As2S3 in C2/m by PBE+D3(BJ) => volume 20 Å³/atom [observed: As2S3 (P21/c): volume 23.38 Å³/atom (diffraction)]
La1 O4 Ta1 in #115 by HSE06 => calculated band gap 3.5 eV
Ag5NiSn2 in Pmm2 by LDA => volume 17 Å³/atom
Nb1 O5 Ta1 in #31, -1% uniaxial strain along [010] by LDA => volume 13 Å³/atom
Co2 Hf1 in #227 by r²SCAN (remark: doubtful) => shear modulus (Hill average) 90.74 GPa, Young's modulus (Hill average) 233.8 GPa, elastic constant C11 280.7 GPa, elastic constant C12 136.0 GPa, elastic constant C44 105.6 GPa, Poisson's ratio (Hill average) 0.288 [observed: C11 256 GPa]
nickeline (NiAs), at 10 GPa by PBEsol => density of states within about 0.2 eV of the Fermi level 0.492 states/eV per atom, mean Fermi velocity 6.166 10⁵ m/s, melting point 1288 K [observed: NiAs (P63/mmc) at ambient pressure: melting point 1241 K]
Cu4 K1 Se3 in #123, +1.2% uniaxial strain along [100] by PBEsol => volume 19 Å³/atom
Cs2 N2 O1 Zn3 in #191 by SevenNet-l3i5 (machine-learned potential) => lowest optical phonon at the zone centre (negative if imaginary) -130.9 cm⁻¹
Sc2YN3 in I4/mmm by r²SCAN => volume 13 Å³/atom
WMoO6 in Amm2, +1.5% uniaxial strain along [010] by r²SCAN => energy relative to the unstrained cell 0.939 meV/atom, uniaxial stress, positive in tension 1.653 GPa
Cd5 Hg1 S6 in #156 by PBE0@PBE => calculated band gap 2.3 eV
tetragonal LaOBiS₂ by PBE+D3(BJ) => volume 23 Å³/atom